Computed values

compound & symmetry & system & method & remark & result & experiment \\
\hline
BaYbPBr(11$\bar{2}$0) slab & R3m & 8.9 Å film & DFT-PBE & 4f levels left out & electron affinity 2.20 eV & - \\
rock-salt indium(II) telluride & - & - & DFT-PBE & - & mean density of states in a window of roughly ±0.4 eV centred on E$_F$ 0.435 states/eV per atom & - \\
InAl2AsSb2 & Cm & (010) surface, 8.7 Å film & DFT (r2SCAN) & - & average distance from each atom to its closest neighbor 2.552 angstrom; vertical distance between the film's topmost and bottommost nuclei 7.289 angstrom; minimum interatomic distance 2.415 angstrom & - \\
BiMn$_2$SbO$_6$ & R3 & - & DFT-PBE & - & cell length a 5.599 angstrom; c-axis length 14.09 angstrom & - \\
Rb3As & P63/mmc & S substituting for As, 1 in 6 & DFT (r2SCAN) & - & mean density of states in a window of roughly ±0.4 eV centred on E$_F$ 0.138 states/eV per atom & - \\
9R Li & R-3m & neutral Li vacancy (site 1 of 2), 48-atom cell & DFT-PBEsol & - & mean density of states in a window of roughly ±0.4 eV centred on E$_F$ 0.466 states/eV per atom & - \\
ZrTi$_2$GeO$_8$ & Pm & neutral O vacancy (V$_{\mathrm{O}}$) (site 4 of 8), 24-atom cell, from the pure elements & DFT-PBE & - & ΔE$_f$ 3.05 eV & - \\
hafnium(IV) oxide(100) slab & P4$_2$/nmc & 3.6 Å film & revPBE & - & E$_{vac}$ − E$_{VBM}$ 6.02 eV & - \\
wolframite indium orthotantalate(010) slab & P2/c & 17.4 Å film & DFT-PBEsol & - & calculated min. direct gap 3.203 eV & - \\
cubic perovskite calcium metastannate & - & - & DFT-PBE & - & max. Γ phonon freq. (computed cell) 822.7 cm⁻¹ & - \\
iron tetraboride(010) slab & Pnnm & 10.5 Å film & PET-OMat-S (machine-learned potential) & - & surface energy γ 3.78 J/m2 & - \\
half-Heusler MgCuBi & - & Ge-for-Bi substitution (Ge$_{\mathrm{Bi}}$), 1 in 8 & DFT-PBE & doubtful & substitution energy 0.13 eV & - \\
TiCoCuAl(110) slab & Pmm2 & 6.5 Å film & SevenNet-l3i5 (machine-learned potential) & - & surface energy γ 1.38 J/m2 & - \\
In3Al3As2PBi3 & Cm & - & PBE+D3 & doubtful: it includes the strain energy of another functional's geometry & excess enthalpy over a mechanical mixture of R3m InAlAsBi and R3m InAlPBi -0.384 meV atom⁻¹ & - \\
HfTiSe$_2$Te$_2$ & Pm & free-standing 2D crystal, 1 layer & DFT (LDA) & doubtful & workfunction 5.21 eV & - \\
YAgTe2 & P-421m & (100) surface, 10.4 Å film & DFT (LDA) & - & electron affinity 4.76 eV & - \\
YScIn2N4 & R-3m & - & MACE-MPA-0 (machine-learned potential) & - & G$_H$ 75.56 GPa; VRH Young's modulus 191.2 GPa; second-order elastic constant C$_{11}$ 284.7 GPa; second-order elastic constant C$_{12}$ 94.79 GPa; second-order elastic constant C$_{13}$ 67.79 GPa; second-order elastic constant C$_{33}$ 209.5 GPa & - \\
gamma-TaNO(001) slab & - & 19.2 Å film & PBE0@PBE & - & calculated E$_g$ 3.60 eV & bulk TaNO (C2/m): band gap 2.03 eV (powder, optical) \\
cesium dichloroiodate(11$\bar{2}$0) slab & R$\bar{3}$m & 9.0 Å film & HSE06@PBE & - & calculated E$_g$ 3.18 eV & - \\
GaSc$_2$N$_3$ & P3m1 & neutral Ga vacancy (V$_{\mathrm{Ga}}$) (site 1 of 2), 36-atom cell & DFT-PBE & - & average displacement of first-nearest-neighbor atoms away from the defect site 0.487 angstrom; maximum change in position of a host atom 0.567 angstrom & - \\
GaSc$_5$N$_6$ & P$\bar{3}$m1 & C-for-N substitution (C$_{\mathrm{N}}$) (site 3 of 3), 4.17% C & DFT (LDA) & - & cell length a 3.130 angstrom; c-axis length 15.10 angstrom; mean dopant-site bond length (CN = 6) 2.168 angstrom; change in average atomic volume 0.495 % & - \\
Zr$_2$Ti$_2$NbN$_5$(010) slab & Immm & 6.6 Å film & DFT-PBEsol & - & surface energy γ 1.46 J/m2 & - \\
L12 Ni$_3$Fe(111) slab & Pm$\bar{3}$m & 6.1 Å film & DFT (LDA) & - & workfunction 5.07 eV & - \\
WMoSSe3 & P3m1 & - & DFT (LDA) & - & calculated largest energy gap near the Fermi level 0.758 eV; calculated highest occupied to lowest unoccupied eigenvalue gap 0.758 eV & - \\
NaCl-type stannous selenide(001) slab & - & 12.0 Å film & DFT-PBEsol & - & calculated min. direct gap 0.607 eV & bulk SnSe (orthorhombic layered, Pnma): smallest direct gap 1.06 eV (single crystal, 300 K, spectroscopic ellipsometry) \\
BiSb$_3$Te$_6$ & Cm & neutral Te vacancy (V$_{\mathrm{Te}}$) (site 2 of 6), 30-atom cell & optB88-vdW & - & calculated largest energy gap near the Fermi level 0.304 eV; calculated highest occupied to lowest unoccupied eigenvalue gap 0.304 eV & undoped BiSb3Te6 (alloy, R-3m): band gap 0.17 eV (FTIR absorption edge) \\
HfZr$_3$O$_8$ & P$\bar{4}$m2 & - & DFT-PBEsol & - & calculated largest energy gap near the Fermi level 4.074 eV; calculated highest occupied to lowest unoccupied eigenvalue gap 4.074 eV & - \\
RhPd & - & (110) film, about 8 Å thick ({100} on the underlying cubic axes), with Pt for the outermost Pd & DFT-PBEsol & - & average distance from each atom to its closest neighbor 2.668 angstrom; out-of-plane distance between the outermost atoms 5.722 angstrom; nearest-neighbour separation between a substitutional atom and the host film 2.665 angstrom & - \\
costibite cobalt sulfoantimonide & Pmn2$_1$ & neutral Sb antisite on the Co site (Sb$_{\mathrm{Co}}$), 24-atom cell & DFT-PBE & - & mean density of states in a window of roughly ±0.4 eV centred on E$_F$ 0.343 states/eV per atom & - \\
Sb2Se3 & Pnma & sheet, 4 layers & hybrid DFT (HSE06) & - & calculated E$_g$ 1.24 eV & bulk Sb2Se3 (Pnma): band gap 1.2 eV (300 K) \\
FeCoPt & P3m1 & - & EAM (force field) & - & mean atomic volume 12.3 Å^3/atom & - \\
zinc-blende aluminum monophosphide(110) slab & - & 5.8 Å film & PBE+D3(BJ) & - & surface energy γ 1.25 J/m2 & - \\